ThGa2 (I41/amd): calculated and measured properties

Lattice constant c: calculated: r²SCAN 14.61 Å | experiment: 14.701 Å (diffraction); 14.69 Å (ThSi2 type); 14.67 Å (diffraction)
Band gap: calculated: revTPSS 0.00 eV; AM05 0.00 eV; HSEsol 0.00 eV; GGA-PBEsol 0.00 eV; r2SCAN+rVV10 0.00 eV; r²SCAN 0.00 eV; GGA-PBE 0.00 eV | experiment: 0 eV (Cc type, tetragonal, a metal, no gap)
Lattice constant a: calculated: r²SCAN 4.268 Å | experiment: 4.247 Å (diffraction); 4.243 Å (ThSi2 type); 4.237 Å (diffraction)
Volume: calculated: MACE-MPA-0 (machine-learned potential) 22.37 Å³/atom; GGA-PBE 22.42 Å³/atom; r²SCAN 22.17 Å³/atom; r2SCAN+rVV10 21.93 Å³/atom; GGA-PBEsol 21.56 Å³/atom; AM05 21.52 Å³/atom | experiment: 22.10 Å³/atom (diffraction); 21.95 Å³/atom (diffraction)
Superconducting temperature: calculated: anisotropic Eliashberg theory in PBEsol 0 K; isotropic Eliashberg theory in PBEsol 0 K | experiment: 2.56 K (Cc type, tetragonal)
Formation energy: calculated: r2SCAN+rVV10 -0.749 eV/atom; GGA-PBE -0.636 eV/atom; GGA-PBEsol -0.665 eV/atom; r²SCAN -0.741 eV/atom | experiment: -165.3 kJ/mol, or -0.5711 eV/atom (formation enthalpy, 298.15 K, high-temperature gallium solution calorimetry)